As measured, CoSi2 (Fm-3m) has a volume of 12.87 Å³/atom (diffraction). fluorite-type CoSi2 (space group Fm-3m) was studied in LAK, where its atomic volume equals 12.7 Å³ per atom.